At the PET-OMAD-S (machine-learned potential) level, SnSi2O6 (C222) shows a cell volume per atom of 16.2 Å3/atom.
According to rev-vdW-DF2, Mo1 Se4 Sn1 (P3m1, no. 156) has a cell volume per atom of 23.4 Å3/atom.
According to LDA, Bi1 Sb3 Se2 Te4 (R3m, no. 160) (biaxial ε<sub>∥</sub> = -3%, (0001) plane) has a cell volume per atom of 29.1 Å3/atom.
At the PBE level, B2 RbCl (biaxial ε<sub>∥</sub> = -1%, (110) plane) shows a cell volume per atom of 31.8 Å3/atom. When unstrained RbCl (Fm-3m) is measured, the volume is 35.60 Å³/atom (diffraction).
According to PBEsol, Mo2 Re1 (Fmmm, no. 69) (biaxial ε<sub>∥</sub> = +2%, (001) plane) has a cell volume per atom of 15.4 Å3/atom.
According to PBE, TiTaGeSi3 (C2) (-2.4% biaxial strain in the (100) plane) has a cell volume per atom of 14.3 Å3/atom.
At the LDA level, h-BN (P63/mmc) shows a cell volume per atom of 8.7 Å3/atom. In experiments on it, the volume is 9.04 Å³/atom (diffraction).
At the r2SCAN level, Co1 Ni3 Pb3 Si1 (Pm, no. 6) shows a cell volume per atom of 17.0 Å3/atom.